| Crystal | Symmetry | System | Functional | Result | lab value |
|---|---|---|---|---|---|
| triclinic Co2Cu2In2BiSb | P1 | P1-ordered, unlike-pair fraction 50% | optPBE-vdW | density of states within about 0.4 eV of the Fermi level 0.608 states/eV per atom | - |
| monoclinic SnS2O8 | C2/m | pressurized to 1 GPa | rev-vdW-DF2 | calculated smallest direct gap 2.875 eV | - |
| monoclinic C10H4Br2N4S4 | P2_1/c | - | r²SCAN+D3(BJ) | electron effective mass 1.74 m_e | - |
| Cu3Au-type HfIr3 | - | pressurized to 2 GPa | PET-OMAD-S (machine-learned potential) | volume 15.0 Å³/atom | HfIr3 (Pm-3m) at ambient pressure: volume 15.23 Å³/atom (diffraction) |